First-principles data

We ran PET-MAD-S 1.6 (machine-learned potential) on rhombohedral aluminum carbide [R-3m, #166] (-0.5% (0001) biaxial strain) and found that its cell volume per atom is 11 Å³/atom. Measurements on unstrained Al4C3 (R-3m) find a volume of 11.42 Å³/atom (diffraction).